Simulation summary

[DFT (PBEsol)] hafnium tungsten oxide HfWO4 (space group Pc, monoclinic), +3% uniaxial deformation along [001]: volume = 10.9 Å³ per atom
[PET-OMat-S+D3(BJ) (machine-learned potential)] GeSi2O6 (space group C222, orthorhombic): volume = 14.7 Å³ per atom
[PET-OMat-S (machine-learned potential)] Si2N2O (space group Cmc21, orthorhombic), +1% uniaxial deformation along [100]: volume = 12.2 Å³ per atom; vs experimental value: unstrained Si2N2O (Cmc21): volume 11.76 Å³/atom (diffraction)
[MACE-MPA-0 (machine-learned potential)] Mn-Os-Co-Ni compound MnOsCoNi5 (space group Pmm2, orthorhombic): volume = 11.7 Å³ per atom
[PET-OMat-S (machine-learned potential)] Fe2AsI (space group P-6m2): volume = 19.1 Å³ per atom
[rigid-ion Morse (force field)] SnGeO4 (space group Pnc2, orthorhombic), -3% (001) biaxial strain: volume = 10.3 Å³ per atom
[DFT (LDA)] TlBi2 (space group P6/mmm): volume = 29.5 Å³ per atom
[DFT (PBE)] Ni-In-Ga-Al compound Ni4InGaAl2 (space group Pmmm, orthorhombic): volume = 13.2 Å³ per atom
[DFT (PBE)] SnSi3C4 (space group P3m1), +2% biaxial strain in the (0001) plane: volume = 12.3 Å³ per atom
[SevenNet-l3i5 (machine-learned potential)] hafnium niobium titanium oxide HfNbTi2O8 (space group Cm, monoclinic), +1.6% (100) biaxial strain: volume = 13.6 Å³ per atom
[DFT (LDA)] 1T-TaSe2 (space group P-3m1, trigonal), -1.5% (0001) biaxial strain: volume = 20.1 Å³ per atom; vs experimental value: unstrained TaSe2 (P63/mmc): volume 21.75 Å³/atom (diffraction)
[rigid-ion Morse (force field)] rock-salt MgO, -2.4% (111) biaxial strain: volume = 9.2 Å³ per atom; vs experimental value: unstrained MgO (Fm-3m): volume 9.34 Å³/atom (300 K, diffraction)
[MACE-MPA-0 (machine-learned potential)] Ge3Si3N8 (space group C2, monoclinic): volume = 10.7 Å³ per atom
[DFT (r2SCAN)] CaSrNF (space group R3m, rhombohedral), -0.5% (0001) biaxial strain: volume = 17.0 Å³ per atom
[DFT (LDA)] Ge3SiO8 (space group R-3, rhombohedral): volume = 8.2 Å³ per atom
[PET-OMat-S (machine-learned potential)] lithium barium nitride Li4BaN2 (space group I41/amd, tetragonal), -0.5% (110) biaxial strain: volume = 15.1 Å³ per atom
[DFT (PBEsol)] tantalum niobium nitride TaNb2N3 (space group P21/m, monoclinic), +1% uniaxial deformation along [001]: volume = 10.5 Å³ per atom
[DFT (PBEsol)] barium aluminum silicide Ba3Al2Si2 (space group Immm, orthorhombic): volume = 30.4 Å³ per atom; vs experimental value: volume 29.86 Å³/atom (diffraction)
[DFT (PBE)] hafnium tin oxide HfSnO4 (space group P-4m2, tetragonal): volume = 11.6 Å³ per atom
[BLYP] scandium indium nitride Sc4InN5 (space group R-3m, rhombohedral), +0.8% (0001) biaxial strain: volume = 12.4 Å³ per atom
[vdW-DF-cx] bismuth sulfide Bi2S (space group P-3m1, trigonal): volume = 29.2 Å³ per atom
[DFT (PBEsol)] Ta-W-Rh compound TaWRh6 (space group P4/mmm, tetragonal): volume = 14.1 Å³ per atom
[SevenNet-l3i5 (machine-learned potential)] Au-Co-In compound AuCo4In3 (space group P-6m2, hexagonal), at 5 gigapascals (remark: doubtful: it relaxed to a cell whose proportions differ from the given one's by over 8%): volume = 16.4 Å³ per atom
[DFT (PBEsol)] nickel germanide Ni2Ge (space group P63/mmc, hexagonal): volume = 11.4 Å³ per atom
[DFT (PBEsol)] Mo2TaN3 (space group P-3m1), at 1.5 GPa: volume = 10.0 Å³ per atom
[DFT (PBEsol)] Ir-Cu-Al compound IrCu2Al3 (space group Fmm2, orthorhombic), at 1.5 gigapascals: volume = 13.5 Å³ per atom
[PET-MAD-S 1.6 (machine-learned potential)] Ga2AlSbAs2 (space group Cm, monoclinic), +1% (001) biaxial strain: volume = 25.1 Å³ per atom
[MACE-MPA-0 (machine-learned potential)] SnSi4C2Ge3 (space group Cm, monoclinic), +2% (001) biaxial strain: volume = 18.1 Å³ per atom
[DFT (PBE)] copper nickel oxide Cu2NiO4 (space group Imma, orthorhombic): volume = 10.2 Å³ per atom
[LAK] titanium tantalum niobium nitride TiTaNbN3 (space group Imm2, orthorhombic): volume = 10.6 Å³ per atom
[MACE-MPA-0 (machine-learned potential)] magnesium mercury zinc oxide MgHgZn2O4 (space group P3m1, trigonal): volume = 13.7 Å³ per atom
[DFT (LDA)] Zr3NbO8 (space group P4/mmm), at 4.5 GPa: volume = 10.1 Å³ per atom